r2SCAN gives orthorhombic Ag2HfO3 (space group No. 71) a formation enthalpy of -1.84 eV per atom.
r2SCAN predicts that MgIrO3 (space group R-3) has a formation enthalpy of -1.62 eV per atom.
r2SCAN predicts that hexagonal B8C4N2Ta4Ti3W3 (space group No. 187) has a magnetization M of 0.00 Bohr magnetons per atom.
HSE06 predicts that beta′-arsenic(III) telluride (space group No. 11) has a computed smallest direct band-gap energy Eg,dir of 0.72 eV. In the lab, As2Te3 (C2/m) shows a band gap of 1.0 eV (298 K).
r2SCAN gives orthorhombic B24HfMnTi10 (space group No. 65) a modulus of elasticity in shear of 253 GPa and a Young's modulus of 568 GPa.
r2SCAN predicts that NaLi2Mn4N3S (space group P4mm) has a mean atomic volume of 13.7 Å³ per atom.
r2SCAN gives tetragonal iron diselenide (space group No. 113) a B0 of 15 GPa. When FeSe2 (marcasite-type orthorhombic, Pnnm) is measured, the bulk modulus is 121.6 GPa (single crystal, 300 K, single-crystal X-ray microdiffraction in diamond anvil cell).
r2SCAN predicts that ErMn2Ge2 (space group I4/mmm) (remark: 4f moments left out) has a magnetization M of 0.00 Bohr magnetons per atom.
r2SCAN gives triclinic Fe3N5Sr3 (space group No. 2) (remark: not an altermagnet) a transport spin polarization for the optimal current direction of 0.00 %, a max. AM spin splitting of 0.00 eV and an average altermagnetic spin splitting of 0.000 eV.
r2SCAN predicts that MoAgSi2 (space group Pmmn) has a ρ of 7.03 g cm⁻³, an energy relative to competing phases of 255 meV atom⁻¹, an atomisation energy per atom of 4.56 eV per atom and a density of states at the Fermi level of 0.33 per eV per atom.
r2SCAN predicts that tetragonal AlCo4Fe2Ge(100) surface (space group No. 123) has a surface formation energy of 2.33 J/m².
r2SCAN predicts that trigonal Ca10O24P6S (space group No. 147) has a modulus of elasticity in shear of 47 GPa and a Young's modulus of 119 GPa.